First-principles data

When Zn2GeO4 (space group R-3) is calculated with DFT-HSE06, the mean atomic volume is 13 A^3/atom. As measured, Zn2GeO4 (R-3) has a volume of 13.41 Å³/atom (diffraction).
When AgBiP2S6 (space group P-1, #2) is calculated with DFT-PBEsol, the mean atomic volume is 22 A^3/atom. As measured, AgBiP2S6 (P-1) has a volume of 21.67 Å³/atom (293 K, diffraction).
We ran optB88-vdW on CdCl2 (space group R-3m) and found that its mean atomic volume is 25 A^3/atom. When it is measured, the volume is 24.94 Å³/atom (diffraction).
When NdFeO3 (space group Pnma) is calculated with rVV10, the mean atomic volume is 12 A^3/atom. Measurements on NdFeO3 (Pnma) find a volume of 11.82 Å³/atom (293 K, diffraction).
When monoclinic copper germanium sulfide is calculated with DFT-PBEsol, the mean atomic volume is 18 A^3/atom.
We ran vdW-DF-cx on manganese metasilicate clinopyroxene and found that its mean atomic volume is 12 A^3/atom. In the lab, it shows a volume of 11.39 Å³/atom (diffraction).
When Au2Ti (space group I4/mmm, #139) is calculated with DFT-HSE06, the mean atomic volume is 17 A^3/atom. Measurements on Au2Ti (I4/mmm) find a volume of 16.74 Å³/atom (diffraction).
When Lu5Sn3 (space group P63/mcm, #193) is calculated with vdW-DF-cx, the mean atomic volume is 25 A^3/atom.
We ran DFT (LDA) on Al20LaV2 (space group Fd-3m, #227) and found that its mean atomic volume is 16 A^3/atom. In the lab, it shows a volume of 16.99 Å³/atom (293 K, diffraction).
We ran vdW-DF2 on LiF (space group Fm-3m) and found that its mean atomic volume is 8 A^3/atom. In the lab, LiF (Fm-3m) shows a volume of 8.17 Å³/atom (diffraction).
We ran BEEF-vdW on La5Si3 (space group I4/mcm, #140) and found that its mean atomic volume is 28 A^3/atom. When it is measured, the volume is 28.05 Å³/atom (diffraction).
When Cd12Ge17B8O58 (space group P-4) is calculated with BEEF-vdW, the mean atomic volume is 12 A^3/atom. Experimentally, it has a volume of 11.02 Å³/atom (293 K, diffraction).
When TiBr4 (space group Pa-3) is calculated with DFT-HSE06, the mean atomic volume is 47 A^3/atom. Experimentally, it has a volume of 35.67 Å³/atom (diffraction).
We ran r²SCAN+rVV10 on cubic perovskite calcium zirconate and found that its mean atomic volume is 14 A^3/atom. In the lab, it shows a volume of 12.99 Å³/atom (diffraction).
We ran r²SCAN+D4 on YAH (yttrium orthoaluminate) and found that its mean atomic volume is 12 A^3/atom. Experiment gives YAlO3 (P63/mmc) a volume of 12.34 Å³/atom (diffraction).
We ran r²SCAN+rVV10 on B12Ga3IK3S12Sm (space group P6322, #182) and found that its mean atomic volume is 21 A^3/atom. Experiment gives it a volume of 21.05 Å³/atom (293 K, diffraction).